cubic AgAuCaLa (F$\bar{4}$3m)
functional: DFT-PBEsol
lowest optical phonon at the zone centre (negative if imaginary): 51.24 cm⁻¹
electron-phonon coupling constant λ: 0.471
electrons' mean free path at 300 K: 5.319 nm

paramontroseite vanadium dioxide
functional: DFT-r2SCAN
lattice constant a: 9.285 Å
lattice constant b: 2.835 Å
lattice constant c: 4.808 Å
density: 4.353 g/cm³
mean distance to the nearest neighbour: 1.845 Å
shortest distance from V to its first shell of neighbours: 1.835 Å
experiment: a = 9.446 Å (quoted from Muller and Joubert, on the paper's own axes), density = 4 g/cm³ (paramontroseite, orthorhombic)

rhombohedral TlBa$_{2}$RbI$_{6}$ (R3)
functional: DFT-PBEsol
theoretical smallest direct gap: 3.914 eV

triclinic Ca$_{3}$SrN$_{4}$H$_{2}$ (P1)
functional: r2SCAN+SOC
density of states within about 0.4 eV of the Fermi level: 0.343 states/eV per atom

tetragonal HgAt$_{2}$ (P4$_{2}$/nmc)
functional: DFT (LDA)
formation energy: -0.36 eV per atom

orthorhombic Al$_{4}$P$_{2}$AsSb (Amm2), under biaxial strain of -0.75% in the (001) plane
functional: DFT-PBEsol
volume: 22.9 Å³ per atom

BaSrLa2Zn4Si4 (C2/m)
functional: DFT-PBEsol
formation energy: -0.54 eV per atom

tetragonal InAu$_{2}$Mg$_{3}$ (P4/mmm)
functional: DFT-HSE06
remark: doubtful: it includes the strain energy of another functional's geometry
formation energy: -0.44 eV per atom

monoclinic YLa$_{2}$O$_{3}$ (C2/m)
functional: DFT-r2SCAN
volume: 16.0 Å³ per atom

trigonal CuPtSb$_{2}$ (P$\bar{3}$m1), using the NiCuSb$_{2}$ cell parameters
functional: rSCAN
theoretical band gap: 0.00 eV

Ti2Te5S (Pm)
functional: rVV10
density of states within about 0.4 eV of the Fermi level: 0.366 states/eV per atom
highest zone-centre vibration of the computed cell: 312.7 cm⁻¹
energy of mixing from TiS3 and TiTe3 in the P21/m structure: 23.13 meV/atom

orthorhombic Ga$_{4}$Ca$_{2}$Sr (Immm), under biaxial strain of +1.2% in the (001) plane
functional: DFT-HSE06
volume: 27.1 Å³ per atom

zircon-type scandium vanadate (I4$_{1}$/amd)
functional: DFT-HSE06
remark: doubtful: it includes the strain energy of another functional's geometry
formation energy: -3.02 eV per atom

monoclinic CsNO$_{2}$ (cesium nitrite) (Cm)
functional: MGGAC
remark: doubtful
electron effective mass: 6.22 electron masses

cubic NbO (niobium monoxide) (Pm$\bar{3}$m), uniaxial [111] strain of +1%, laterally clamped
functional: N12
density of states within about 0.2 eV of the Fermi level: 0.383 states/eV per atom
energy relative to the unstrained cell: 1.282 meV/atom
uniaxial stress, positive in tension: 4.095 GPa

tetragonal Zn$_{4}$SeTe$_{3}$ (P$\bar{4}$m2)
functional: DFT-HSE06
theoretical smallest direct gap: 2.105 eV

monoclinic LaSr$_{2}$NaSe$_{4}$ (P2/m), using the NaSr$_{2}$LaS$_{4}$ cell parameters
functional: PET-OMAD-S (machine-learned potential)
remark: without LO-TO splitting
highest zone-center phonon: 202 cm⁻¹

trigonal NbTa$_{4}$HfC$_{6}$ (P3m1)
functional: HSE12s
density of states within about 0.4 eV of the Fermi level: 0.256 states/eV per atom

CrNi3Zn2 (P4/mmm)
functional: DFT-r2SCAN
volume: 11.3 Å³ per atom

tetragonal Al$_{2}$PAs (P$\bar{4}$m2), pressurized to 8 GPa
functional: DFT-r2SCAN
theoretical smallest direct gap: 1.658 eV

In5P4Sb (I-4)
functional: DFT-HSE06
lattice constant a: 9.519 Å
lattice constant c: 6.030 Å
density: 4.982 g/cm³
mean distance to the nearest neighbour: 2.582 Å
mean distance from In to its 4 nearest neighbours: 2.612 Å

AlBN2 (Pmc21)
functional: DFT-HSE06
theoretical band gap: 5.55 eV

triclinic GaScAg$_{2}$SSe$_{3}$ (P1)
functional: PET-OMAD-S (machine-learned potential)
bulk modulus: 55 GPa

HgGa4P4Se (R3m)
functional: optB86b-vdW
hole mass (harmonic mean over directions): 0.231 m_e

Mg2Cd2SeTe3 (Amm2)
functional: DFT-r2SCAN
electron effective mass: 0.16 electron masses

NaAg2BiBrCl5 (P1)
functional: DFT-PBEsol
shear modulus (Hill average): 5.87 GPa
Young's modulus (Hill average): 16.49 GPa
highest zone-centre vibration of the computed cell: 240.4 cm⁻¹
energy of mixing from NaAg2BiBr6 and NaAg2BiCl6 in the R3 structure: 2.040 meV/atom
Poisson's ratio (Hill average): 0.405
longitudinal speed of sound in a polycrystal: 2.855 km/s

rhombohedral La$_{4}$SrBa$_{2}$O$_{9}$ (R3)
functional: MACE-MPA-0 (machine-learned potential)
formation energy: -3.21 eV per atom

tetragonal TiNbSi (I4/mmm)
functional: OFR2
density of states within about 0.4 eV of the Fermi level: 0.644 states/eV per atom

cubic RhMn$_{3}$ (Pm$\bar{3}$m), under biaxial strain of +2.25% in the (001) plane
functional: DFT-PBEsol
remark: doubtful: the cells may be in different spin or electronic states, so their differences needn't come from the stated change; without LO-TO splitting
highest zone-center phonon: 272 cm⁻¹

Si5GeS12 (C2)
functional: DFT-PBEsol
static dielectric constant: 6.5

rhombohedral Rh$_{3}$Ca$_{2}$As (R$\bar{3}$m), under biaxial strain of -0.5% in the (0001) plane
functional: DFT-r2SCAN
remark: without LO-TO splitting
highest zone-center phonon: 271 cm⁻¹

cubic ScLa$_{3}$S (Pm$\bar{3}$m)
functional: PET-OMat-S (machine-learned potential)
bulk modulus: 44 GPa